First-principles data

Crystal; Space group; Case; Functional; Remark; Result; experiment
Fr2NaTlCl6; Fm-3m; -; r2SCANh; doubtful; calculated largest energy gap near the Fermi level 3.075 eV; -
CaFeTeO6; P312; neutral H_i, supercell of 27 atoms; LDA; doubtful: the moment doesn't fit the electron count, so bands are partly filled on this k-mesh; "calculated largest energy gap near the Fermi level 0.342 eV; calculated energy of the lowest unoccupied state relative to the highest occupied state 0.000 eV"; -
ScAlN2; P2/m; -; HSE06; -; "calculated largest energy gap near the Fermi level 1.899 eV; calculated energy of the lowest unoccupied state relative to the highest occupied state 1.899 eV"; -
ZnAl2SeTe3; P1; -; HSE06; -; "calculated largest energy gap near the Fermi level 2.457 eV; calculated energy of the lowest unoccupied state relative to the highest occupied state 2.457 eV"; -
ordered In0.375Al0.625N; Cm; Pb_Al (site 4 of 5), 1 out of 10; rSCAN; doubtful: the moment doesn't fit the electron count, so bands are partly filled on this k-mesh; "calculated largest energy gap near the Fermi level 0.861 eV; calculated energy of the lowest unoccupied state relative to the highest occupied state 0.000 eV"; -
Y2VO5; C2/c; Sb_V, 1 out of 4; r2SCAN; -; "calculated largest energy gap near the Fermi level 1.652 eV; calculated energy of the lowest unoccupied state relative to the highest occupied state 0.376 eV"; -
SnNb2O6; C2/c; -; HSE06; -; "calculated largest energy gap near the Fermi level 2.657 eV; calculated energy of the lowest unoccupied state relative to the highest occupied state 2.657 eV"; band gap 2.3 eV
Ti2GeO6; C2/c; Ga_Ge, 1 out of 4; HSE06; -; "calculated largest energy gap near the Fermi level 4.788 eV; calculated energy of the lowest unoccupied state relative to the highest occupied state 0.350 eV; total spin moment per cell 1 μB; maximum atom-resolved spin moment 0.290 μB"; -
InVO4-V; -; Fe_V, 1 out of 4; HSE06; -; "calculated largest energy gap near the Fermi level 2.470 eV; calculated energy of the lowest unoccupied state relative to the highest occupied state 2.470 eV; total spin moment per cell 3 μB; maximum atom-resolved spin moment 2.585 μB"; -
2H-MoS2; P63/mmc; -; LDA (VWN); -; "calculated largest energy gap near the Fermi level 0.818 eV; calculated energy of the lowest unoccupied state relative to the highest occupied state 0.818 eV"; -
Ga2B3N5; Cm; Al_Ga (site 1 of 2), 1 out of 6; PBEsol; -; "calculated largest energy gap near the Fermi level 2.843 eV; calculated energy of the lowest unoccupied state relative to the highest occupied state 2.843 eV"; -
Cd2HgZn2S5; Cm; -; HSE06; -; "calculated largest energy gap near the Fermi level 1.965 eV; calculated energy of the lowest unoccupied state relative to the highest occupied state 1.965 eV"; -